Volume: theory against experiment

C3H10Cu2N14 (P-1)
- calculated, r²SCAN+rVV10: 9.96 Å³/atom
- lab: 10.61 Å³/atom (293 K, diffraction)

C14H22O8P2S2 (P-1)
- calculated, r²SCAN+rVV10: 9.52 Å³/atom
- lab: 10.15 Å³/atom (295 K, diffraction)

avogadrite (KBF4) (Pnma)
- calculated, HSE: 14.31 Å³/atom
- calculated, GGA-PBEsol: 13.83 Å³/atom
- calculated, r²SCAN: 13.42 Å³/atom
- lab: 11.61 Å³/atom (diffraction)
- lab: 13.90 Å³/atom (diffraction)

C20H19NO4 (P-1)
- calculated, rVV10: 9.341 Å³/atom
- calculated, PET-OMAD-S+D3(BJ) (machine-learned potential): 9.162 Å³/atom
- lab: 9.79 Å³/atom (173 K, diffraction)